First-principles data

PBEsol gives Ba2Au3Pb (No. 25) (with the lattice vectors of Ba2Au3Ge) (remark: without LO-TO splitting) a highest optical phonon frequency at Γ of 162 cm^-1. PBEsol+D3(BJ) predicts that Cs2RbBr3F6 (C2/m) (remark: doubtful: it includes the strain energy of another functional's geometry) has an excess enthalpy over a mechanical mixture of R-3m RbBrF2 and R-3m CsBrF2 of -0.025 meV atom⁻¹. PBEsol predicts that TlAsSe2 (No. 160) (with the lattice vectors of TlAsTe2) (remark: without LO-TO splitting) has a highest optical phonon frequency at Γ of 180 cm^-1. PBEsol predicts that BaAu2SiTe3Se (No. 8) has an avg. NN distance at the Au site (4 neighbors) of 2.757 angstrom. rigid-ion Morse (force field) predicts that Zr2SiGeO8 (No. 119) ((110) biaxial strain, ε = +1%) has a strain energy of 2.287 meV atom⁻¹ and a mean in-plane normal stress in the tension-positive convention of 3.174 GPa. LDA predicts that MnCo2Al (Fm-3m) (+1.6% biaxial strain in the (001) plane) has a total magnetic moment per atom of 1.0 μ_B/atom. In the lab, unstrained MnCo2Al (Fm-3m) shows a saturation moment per atom of 0.99 μB (polycrystal, 5 K, SQUID magnetometry). PBEsol gives Cd2Hg3Zn3Se8 (No. 156) (remark: doubtful) a lattice thermal conductivity in the c direction at 300 K of 0.649 W/m·K. r2SCAN predicts that Pb2MgN6C6O6 (No. 148) (with the lattice vectors of Ba2MgN6C6O6) has a computed band gap of 4.1 eV. PBEsol predicts that CuInSi2O6 (No. 155) has a lowest q = 0 optical phonon frequency ν_opt (minus sign if imaginary) of 14.91 cm^-1. SevenNet-0 (machine-learned potential) gives BaLaTe2 (No. 166) ((0001) biaxial strain, ε = +1%) (remark: without LO-TO splitting) a highest optical phonon frequency at Γ of 96 cm^-1. mBEEF predicts that MgLaPt2Al2 (No. 164) has a formation energy per atom of -1.1 eV atom⁻¹. HSE06 predicts that La2YFe3Si6 (C2/m) (+3.38% shear strain between [100] and [010]) has a lowest q = 0 optical phonon frequency ν_opt (minus sign if imaginary) of 99.59 cm^-1. DD-RSH-CAM gives RbKMg2As2 (No. 99) (with the lattice vectors of RbKMg2P2) a computed smallest direct gap of 2.413 eV. r2SCAN+D3(BJ) predicts that white phosphorus (No. 2) (at 1 gigapascals) has a maximum first-shell bond length around phosphorus of 2.195 angstrom and a volume strain εV of -7.582 %. r2SCAN predicts that pyrochlore scandium disilicate (No. 227) ((111) biaxial strain, ε = -3%) (remark: without LO-TO splitting) has a highest optical phonon frequency at Γ of 974 cm^-1. PET-OMat-S (machine-learned potential) gives Cu5Ga (Cmmm) (+2% biaxial strain in the (001) plane) (remark: without LO-TO splitting) a highest optical phonon frequency at Γ of 223 cm^-1. LDA gives α-TiAu (uniaxial strain ∥ [001]: +2.4%) a mean atomic volume of 16 A^3/atom. Experimentally, unstrained TiAu (Pm-3m) has a volume of 17.23 Å³/atom (diffraction). TASK gives TiZrSnS6 (No. 8) ((001) biaxial strain, ε = +0.8%) a computed band gap of 1.1 eV. LDA gives YScInN3 (No. 156) ((0001) biaxial strain, ε = -3%) a strain energy of 31.80 meV atom⁻¹ and a mean in-plane normal stress in the tension-positive convention of -14.39 GPa. PBEsol predicts that In2Au4PBi (No. 139) (remark: doubtful) has an average DOS within approximately ±0.2 eV of the Fermi level of 0.494 states/eV per atom. r2SCAN predicts that Cd2SSe (No. 141) has a formation energy per atom of -0.7 eV atom⁻¹. evGW0@PBEsol gives wurtzite indium(III) phosphide (No. 186) ((10-10) biaxial strain, ε = -1.5%) a computed band gap of 1.3 eV. Experimentally, InP (P63mc) has a band gap of 1.42 eV (nanostructure, 300 K, photoluminescence). DD-PBE0 predicts that Sr2AlNbO6 (Fm-3m) has a computed smallest direct gap of 5.150 eV. r2SCAN gives Cd2Zn3S2Se3 (Imm2) (-2.25% uniaxial strain along [010]) a static εr of 10. MACE-MPA-0 (machine-learned potential) gives SrLuZn2Si2 (P-3m1) a Voigt–Reuss–Hill shear modulus of 44.19 GPa, a polycrystalline Young's modulus (Hill) of 108.1 GPa, a C11 of 155.6 GPa, a C12 of 36.07 GPa, a C13 of 40.66 GPa and a C33 of 73.41 GPa. r2SCAN gives Sc9Hf2Zr (No. 71) (uniaxial strain ∥ [010]: -1.5%) a maximum first-shell bond length around hafnium of 3.275 angstrom and a ⟨ε⊥⟩ of 0.573 %. PET-MAD-S 1.6+D3(BJ) (machine-learned potential) predicts that CsRbKP (No. 216) has a bulk modulus B of 19 GPa. r2SCAN+rVV10 gives Ca2Bi2O7 (No. 2) (remark: doubtful) a hole effective mass mh* harmonically averaged over directions of 3.184 m_0. r2SCAN predicts that MgZnSiO4 (No. 74) has a hole effective mass mh* harmonically averaged over directions of 0.918 m_0. PBEsol predicts that CuInAg (No. 11) (with the lattice vectors of CuInSn) has an average nearest-neighbor distance ⟨dNN⟩ of 2.666 angstrom and an avg. NN distance at the Ag site (5 neighbors) of 2.763 angstrom. revTPSS gives TaTi2SiC4 (No. 156) (under uniaxial strain of -2.4% in the [0001] direction, other dimensions fixed) an average DOS within approximately ±0.2 eV of the Fermi level of 0.259 states/eV per atom. AM05 gives NaLi2BiBr6 (No. 146) an average electron effective mass of 0.93 m_0.